r2SCAN meta-GGA run on Nb₂CrMo (P4/mmm) finished: cell volume per atom = 16 A^3/atom
r2SCAN meta-GGA run on SnMnO₄ (P2₁/c) finished: cell volume per atom = 11 A^3/atom
r2SCAN meta-GGA run on Ca4Sb2S (I4/mmm) finished: cell volume per atom = 31 A^3/atom
DFT (PBEsol) run on Ta₂NbTe₄ (Pm) finished: cell volume per atom = 25 A^3/atom
PET-OMat-S (machine-learned potential) run on Tl2InBr4Cl (I4mm) (remark: doubtful: it relaxed to a cell whose proportions differ from the given one's by over 8%) finished: cell volume per atom = 42 A^3/atom
r2SCAN meta-GGA run on Ga₃Al₄P₆As (R3m), +2.4% biaxial strain in the (0001) plane finished: cell volume per atom = 21 A^3/atom
r2SCAN+rVV10 run on CaCrH6 (R-3) finished: cell volume per atom = 8 A^3/atom
DFT (PBEsol) run on Cs3RhO4 (I4/mmm) finished: cell volume per atom = 22 A^3/atom
DFT (PBEsol) run on YZrTiNi₉ (R3m) finished: cell volume per atom = 13 A^3/atom
HSE06 hybrid DFT run on CsCl-type BaS, at 1.5 GPa finished: cell volume per atom = 27 A^3/atom; vs experiment: BaS (Fm-3m) at ambient pressure: volume 32.58 Å³/atom (diffraction)
HSE06 hybrid DFT run on double perovskite Ba₂YSbO₆ finished: cell volume per atom = 15 A^3/atom
vdW-DF run on ClF (P21/c) finished: cell volume per atom = 20 A^3/atom